GW (G₀W₀@r2SCAN) run on triclinic Mg₄CdHgTe₆ (P1) finished: theoretical E_gap = 2.70 eV
GGA-PBEsol run on NaCl-type neptunium nitride finished: calculated density = 15.12 g/cm³, ⟨dNN⟩ = 2.398 Å, a = 4.796 Å, average N-site bond length (6 nearest neighbors) = 2.398 Å; vs experimental value: density = 14.19 g/cm³ (cubic), a = 4.887 Å (NaCl type)
GGA-PBEsol run on hexagonal Sc₃IrCuNiAl₃ (P-62m), using the Y₃IrCuNiAl₃ cell parameters finished: density of states N(E) averaged over approximately EF ± 0.4 eV = 0.836 states/eV per atom
PBEsol+DMFT run on cubic Ru₅Ni₃ (Im-3m) finished: highest long-lived on-site d-electron moment in the paramagnetic (PM) phase = 0.532 Bohr magnetons, max. instantaneous d moment = 1.659 Bohr magnetons, quasiparticle mass enhancement = 1.469
AM05 run on orthorhombic Rh₂Cu₇ (Fmmm) finished: density of states N(E) averaged over approximately EF ± 0.2 eV = 0.708 states/eV per atom
HSE run on tetragonal NpRh₂Ge₂ (I4/mmm), (110) biaxial strain, ε = +0.5% finished: magnetic moment = 0.86 Bohr magnetons per atom
GGA-PBEsol run on trigonal Mg₃Al₃Si₂TaO₁₄ (P321) finished: atomic volume = 10.6 Å³/atom
vdW-DF2 run on hexagonal ScCo₃B₂ (P6/mmm) finished: formation energy per atom = -0.44 eV per atom
DD-PBE0 run on PtS2O8 (C2/m) finished: theoretical E_gap = 4.46 eV
PET-MAD-S 1.6 (machine-learned potential) run on Sn2Cd3Se3Te2 (R-3m) finished: formation energy per atom = -0.46 eV per atom
GGA-PBEsol run on orthorhombic MnAu₅ (Cmmm) finished: formation energy per atom = -0.02 eV per atom
TM run on tetragonal SrMgZnSi₂ (P4₂/mmc) finished: formation energy per atom = -0.34 eV per atom
HISS run on orthorhombic Ni₄AgCu (Amm2) (remark: doubtful) finished: atomic volume = 13.3 Å³/atom
optPBE-vdW run on cubic Ru₂NiAl (Fm-3m), (001) biaxial strain, ε = +1% finished: atomic volume = 13.2 Å³/atom
mBJ run on CaGeS2O8 (R-3m) finished: theoretical E_gap = 4.84 eV
PET-OMat-S (machine-learned potential) run on triple perovskite barium cobalt tantalate finished: atomic volume = 14.1 Å³/atom
HISS run on monoclinic Co₃PtNi₄ (Cm) finished: magnetic moment = 1.23 Bohr magnetons per atom
r²SCAN run on orthorhombic copper zinc silicon selenide (Pmn2₁) finished: threshold energy for strong absorption (10 per micrometer) = 2.564 eV, power reflection coefficient at 589 nm = 27.21 %, refractive index at a wavelength of 589 nm = 3.161, k at 589 nm = 0.235, refractive index at a wavelength of 193 nm = 2.252, k at 193 nm = 1.980
r²SCAN run on trigonal Na₂BePbP₂ (P3m1), (0001) biaxial strain, ε = -2% finished: elastic strain energy = 7.959 meV atom⁻¹, average in-plane normal stress (+ tensile, − compressive) = -2.989 GPa
PBEsol+SOC run on rhombohedral Na₂RuBr₆ (R-3) finished: largest local magnetic moment (spin contribution) = 1.321 Bohr magnetons, largest magnitude of the atomic orbital moment μL = 0.247 Bohr magnetons
PET-OMat-S (machine-learned potential) run on tetragonal V₅CuOs₄ (P4/mmm) finished: wavenumber of the lowest-lying optical phonon at the Brillouin zone centre (negative if imaginary) = 59.42 cm⁻¹
r²SCAN run on orthorhombic RhSn (Pnma), (100) biaxial strain, ε = +1.2% finished: density of states N(E) averaged over approximately EF ± 0.2 eV = 0.396 states/eV per atom, elastic strain energy = 2.260 meV atom⁻¹, average in-plane normal stress (+ tensile, − compressive) = 1.689 GPa
PET-MAD-S 1.6+D3(BJ) (machine-learned potential) run on trigonal Fr₂ZrH₆ (P-3m1) finished: wavenumber of the lowest-lying optical phonon at the Brillouin zone centre (negative if imaginary) = -442.9 cm⁻¹
N12 run on trigonal manganese antimonate (P-31m) finished: atomic volume = 11.9 Å³/atom; vs experimental value: volume = 12.16 Å³/atom (298 K, diffraction)